Computed values

Crystal	Symmetry	Case	Functional	Remark	Result	observed
PbFe₂SnO₆	No. 31	(010) surface, 11.0 Å thin film	DFT (r2SCAN)	not the ground state	total magnetic moment per atom 0.99 μB/atom	-
WMo₈	No. 139	-	DFT (r2SCAN)	-	unit-cell edge length a 9.458 Å; cell length c 3.154 Å	-
RhCo3Ni2	P3m1	(11-20) surface, 5.1 Å film	DFT (r2SCAN)	-	electronic DOS in a window of about ±0.2 eV centered on the Fermi energy 0.966 states/eV per atom; degree of spin polarisation around E_F -63.72 %; maximum local spin moment 2.165 μB	-
hexagonal tungsten silicide	No. 180	substitutional Rh on the Si site, 1/18 substitution	r2SCAN+D3(BJ)	-	substitutional energy 0.39 eV	-
La₅In₃O	No. 69	substitutional Pb on the In site (9-fold site), 1/12 substitution	hybrid DFT (HSE06)	-	electronic DOS in a window of about ±0.4 eV centered on the Fermi energy 0.650 states/eV per atom	-
RuAl₃	No. 136	substitutional In on the Al site (9-fold site), 1/24 substitution	hybrid DFT (HSE06)	-	computed largest spacing between adjacent energy levels near the Fermi level 0.501 eV; computed occupied-unoccupied gap 0.501 eV	-
Ti₄Tl₃InSn₄	No. 8	-	DFT (r2SCAN)	-	average distance between In and its 12 nearest neighbours 3.200 Å; average distance between Tl and its 12 nearest neighbours 3.204 Å	-
δ-platinum dibismuthide	-	-	SevenNet-l3i5 (machine-learned potential)	-	average volume per atom 27.5 A^3/atom	PtBi2 (Pa-3): volume 25.08 Å³/atom (diffraction)
YbIr₂	No. 227	neutral Ir antisite on the Yb site, 24-atom host supercell, Ir-rich regime	r2SCAN-L	doubtful: it includes the strain energy of another functional's geometry	formation enthalpy 1.88 eV	-
BaPtSnGe₂	No. 107	substitutional Ag on the Pt site, 1/5 substitution	DFT (r2SCAN)	-	electronic DOS in a window of about ±0.4 eV centered on the Fermi energy 0.342 states/eV per atom	-
CrIr₂	No. 63	(001) surface, 10.6 Å thin film	DFT (r2SCAN)	-	average distance from each atom to its closest neighbor 2.560 Å; vertical distance between the film's topmost and bottommost nuclei 8.556 Å; shortest interatomic distance 2.508 Å	-
NaGeSbO₅	No. 15	substitutional S on the O site (site 2 of 3), 1/20 substitution	r2SCAN+D3(BJ)	-	computed largest spacing between adjacent energy levels near the Fermi level 2.268 eV; computed occupied-unoccupied gap 2.268 eV	-
Ba₂ZrTiO₆	No. 99	neutral Zr interstitial, cell size N_atoms = 30	EV93	-	total spin magnetic moment of the cell 1.996 μB; maximum local spin moment 0.985 μB	-
Nb₂VC₂	-	(001)-oriented slab, thickness t ≈ 11 Å (ordered-cell indices), Ta substitution at the outermost V sites	DFT (r2SCAN)	-	computed electronic band gap 0.00 eV	-
Pt3Al	Pm-3m	Ge substituting for Al, 1 in 8	optB88-vdW	-	electronic DOS in a window of about ±0.4 eV centered on the Fermi energy 0.593 states/eV per atom	-
Sr₂TiCrO₆	No. 225	neutral Li in an interstitial position, cell size N_atoms = 40	HISS	-	total spin magnetic moment of the cell 9 μB; maximum local spin moment 2.135 μB	-
Mn₃Fe₄	No. 160	substitutional Ru on the Fe site (site 1 of 4), doped with 25% ruthenium	DFT (r2SCAN)	not the ground state; doubtful: the cells may be in different spin or electronic states, so their differences needn't come from the stated change	electronic DOS in a window of about ±0.4 eV centered on the Fermi energy 0.861 states/eV per atom	-
CoCu4	-	(0001) film, about 10 Å thick ({111} on the underlying cubic axes), with Fe for the outermost Cu	HSE03	-	E_vac − E_F 4.67 eV	-
Fe2AlSi	P4/mmm	(110) surface, 3.9 Å film	PBEsol+DMFT	-	computed electronic band gap 0.00 eV	-
In₂GaAlP₄	No. 115	substitutional Sn on the In site, doped with 25% tin	DFT (r2SCAN)	-	unit-cell edge length a 4.016 Å; cell length c 11.46 Å; doped-site bond distance d_avg, averaged over the 4 nearest neighbours 2.566 Å; relative variation of the volume per atom 0.933 %	-
MgZrIrAl	No. 216	-	DFT (r2SCAN)	-	average volume per atom 16.5 A^3/atom	-
NpSi	No. 63	(001) surface, 10.2 Å thin film	DFT (PBEsol)	-	electronic DOS in a window of about ±0.2 eV centered on the Fermi energy 2.214 states/eV per atom	-
CdHg₂Se₂Te	No. 36	(100) surface, 13.2 Å thin film	r2SCAN+D3(BJ)-ATM	-	CBM depth below vacuum 4.56 eV	-
MgNiP	No. 194	substitutional Se on the P site, 1/8 substitution	rVV10	doubtful: it includes the strain energy of another functional's geometry	substitutional energy 0.23 eV	-